Calculated properties

## ordered AlAs₀.₆Sb₀.₄ [R3m], point defect As_{Al}⁰ (site 5 of 5), 40-atom supercell
CAM-B3LYP+SOC results
calculated widest gap near the Fermi level: 2.438 eV
calculated gap between filled and empty levels: 2.438 eV

## hexagonal Gd₂O₂S [P3̄m1]
DFT-PBEsol results
calculated widest gap near the Fermi level: 2.006 eV
calculated gap between filled and empty levels: 2.006 eV
experiment: optical gap = 4.6 eV (roughly, at an unstated temperature)

## Zn₇S₄Se₃ [R3], point defect As_{Se}, substituted fraction x = 1/6
hybrid DFT (HSE06) results
calculated widest gap near the Fermi level: 2.240 eV
calculated gap between filled and empty levels: 0.000 eV

## CsRbK₂OI₂ [I4mm], point defect V_{Rb}⁰, 35-atom supercell
r²SCAN+D3(BJ) results
calculated widest gap near the Fermi level: 2.111 eV
calculated gap between filled and empty levels: 0.000 eV

## Zn4S3Se [R3m], Hg substituting for Zn (site 3 of 4), 1 in 16
HSEsol results
calculated widest gap near the Fermi level: 2.412 eV
calculated gap between filled and empty levels: 2.412 eV

## Cd₃Zn₄O₇ [Cm], point defect Cd_{Zn}⁰ (site 1 of 4), 28-atom supercell
DFT (r2SCAN) results
calculated widest gap near the Fermi level: 0.412 eV
calculated gap between filled and empty levels: 0.412 eV

## Ga5Al3Se4S4 [P3m1], neutral Al-on-Ga antisite (site 2 of 5), 48-atom cell
GW (G0W0 from r²SCAN) results
calculated widest gap near the Fermi level: 1.782 eV
calculated gap between filled and empty levels: 1.782 eV

## MgCdZn₄Te₆ [P3m1]
DFT (LDA) results
calculated widest gap near the Fermi level: 0.830 eV
calculated gap between filled and empty levels: 0.830 eV